First-principles data

Calculations on PtNiGe$_{2}$ (P2$_{1}$/m) with DFT (PBEsol) yield a D(E) averaged from about 0.2 eV below to about 0.2 eV above E$_{F}$ of 0.367 states/eV per atom.
Calculations on HfNbN2 (R-3m) with PW91 yield a D(E) averaged from about 0.2 eV below to about 0.2 eV above E$_{F}$ of 0.341 states/eV per atom and a ⟨v$_{F}$⟩ of 8.214 10⁵ m/s.
Calculations on Sn$_{2}$CGe (R3m) ((0001)-plane biaxial strain: +1.5%) with DFT (PBE) yield a D(E) averaged from about 0.2 eV below to about 0.2 eV above E$_{F}$ of 0.170 states/eV per atom.
With DFT-LDA, we obtain for PtAg$_{2}$ (I4/mmm) a D(E) averaged from about 0.2 eV below to about 0.2 eV above E$_{F}$ of 0.440 states/eV per atom and a ⟨v$_{F}$⟩ of 7.829 10⁵ m/s.
With LDA (VWN), we obtain for Pd2Mg3 (P-3m1) (on the lattice of Pd2In3) a D(E) averaged from about 0.2 eV below to about 0.2 eV above E$_{F}$ of 0.387 states/eV per atom.
Calculations on ordered HfS$_{0.5}$Se$_{0.5}$Te (P3m1) with PBE+D3(BJ) (remark: doubtful) yield a D(E) averaged from about 0.2 eV below to about 0.2 eV above E$_{F}$ of 0.267 states/eV per atom.
Calculations on ordered TiSi$_{0.5}$Ge$_{0.5}$ (P$\bar{6}$m2) ((11$\bar{2}$0)-plane biaxial strain: +1%) with DFT (PBEsol) (remark: doubtful) yield a D(E) averaged from about 0.2 eV below to about 0.2 eV above E$_{F}$ of 0.522 states/eV per atom.
With r2SCAN meta-GGA, we obtain for SrAl$_{4}$ (I4/mmm) (+3% axial strain along [001] at fixed cross-section) (remark: doubtful) a D(E) averaged from about 0.2 eV below to about 0.2 eV above E$_{F}$ of 0.236 states/eV per atom.
Calculations on β-NbRu with DFT (PBE) yield a D(E) averaged from about 0.2 eV below to about 0.2 eV above E$_{F}$ of 1.615 states/eV per atom and a ⟨v$_{F}$⟩ of 3.149 10⁵ m/s.
With r2SCAN+D3(BJ), we obtain for LuTaS$_{2}$Se$_{2}$ (Pm) (in the InTaS$_{2}$Se$_{2}$ lattice) (remark: doubtful) a D(E) averaged from about 0.2 eV below to about 0.2 eV above E$_{F}$ of 0.064 states/eV per atom.
With DFT (PBE), we obtain for FeAl (Pm-3m) (-2% uniaxial strain along [001]) a D(E) averaged from about 0.2 eV below to about 0.2 eV above E$_{F}$ of 1.099 states/eV per atom, a ⟨v$_{F}$⟩ of 3.031 10⁵ m/s, a spin polarization around the Fermi energy of -78.00 %, a highest spin moment of any atom of 0.816 Bohr magnetons, a strain energy per atom of 2.450 meV/atom and a uniaxial stress σ (positive in tension) of -3.090 GPa. In the lab, unstrained FeAl (Pm-3m) shows an ordered moment of 0 μB (for Fe).
Calculations on TlSe (P6$_{3}$/mmc) ((0001)-plane biaxial strain: +0.5%) with PBE+D3 yield a D(E) averaged from about 0.2 eV below to about 0.2 eV above E$_{F}$ of 0.532 states/eV per atom and a ⟨v$_{F}$⟩ of 5.475 10⁵ m/s.
With DFT (PBE), we obtain for NbPdCo$_{2}$Si$_{4}$ (Pm) (under 8 GPa pressure) a D(E) averaged from about 0.2 eV below to about 0.2 eV above E$_{F}$ of 0.471 states/eV per atom.
Calculations on Ti4CrFe2Co (R3m) with DFT (PBE) yield a D(E) averaged from about 0.2 eV below to about 0.2 eV above E$_{F}$ of 0.628 states/eV per atom.
Calculations on 1T-TiSe$_{2}$ (P$\bar{3}$m1) ((0001)-plane biaxial strain: +2%) with DFT-LDA (remark: doubtful: the average over energy may be far from the value at the Fermi level itself, and can even change the other way) yield a D(E) averaged from about 0.2 eV below to about 0.2 eV above E$_{F}$ of 0.343 states/eV per atom.
With DFT-LDA, we obtain for CuH2 (P42/mnm) a D(E) averaged from about 0.2 eV below to about 0.2 eV above E$_{F}$ of 0.152 states/eV per atom.
With SCAN, we obtain for ordered Mg$_{0.75}$Cd$_{0.25}$ (Pm$\bar{3}$m) (uniaxially strained by +2.4% along [001]) a D(E) averaged from about 0.2 eV below to about 0.2 eV above E$_{F}$ of 0.390 states/eV per atom and a ⟨v$_{F}$⟩ of 10.52 10⁵ m/s.
With optB88-vdW, we obtain for NbSnS$_{2}$Se$_{2}$ (P3m1) a D(E) averaged from about 0.2 eV below to about 0.2 eV above E$_{F}$ of 0.421 states/eV per atom.
With DFT (PBEsol), we obtain for Pb7Sn (P3m1) a D(E) averaged from about 0.2 eV below to about 0.2 eV above E$_{F}$ of 0.288 states/eV per atom, a Hill-averaged shear modulus G$_{H}$ of 8.80 GPa, a Young's modulus (Voigt–Reuss–Hill average) of 24.13 GPa, an elastic stiffness coefficient c$_{11}$ of 43.73 GPa, an elastic stiffness coefficient c$_{12}$ of 25.39 GPa and an elastic stiffness coefficient c$_{13}$ of 23.02 GPa.
Calculations on Nb2V2GeSi (P4mm) with DFT-LDA yield a D(E) averaged from about 0.2 eV below to about 0.2 eV above E$_{F}$ of 0.521 states/eV per atom.
With r2SCAN meta-GGA, we obtain for NiRu (R-3m) a D(E) averaged from about 0.2 eV below to about 0.2 eV above E$_{F}$ of 1.415 states/eV per atom and a ⟨v$_{F}$⟩ of 3.268 10⁵ m/s.
Calculations on Pd$_{6}$Ge$_{2}$Si (P$\bar{6}$2m) with WC yield a D(E) averaged from about 0.2 eV below to about 0.2 eV above E$_{F}$ of 0.260 states/eV per atom.
With DFT (PBE), we obtain for delafossite PdCoO$_{2}$ (remark: doubtful) a D(E) averaged from about 0.2 eV below to about 0.2 eV above E$_{F}$ of 0.162 states/eV per atom.
Calculations on ThPd$_{2}$H$_{2}$ (P6/mmm) (in the ThNi$_{2}$H$_{2}$ lattice) with r2SCAN meta-GGA yield a D(E) averaged from about 0.2 eV below to about 0.2 eV above E$_{F}$ of 0.344 states/eV per atom.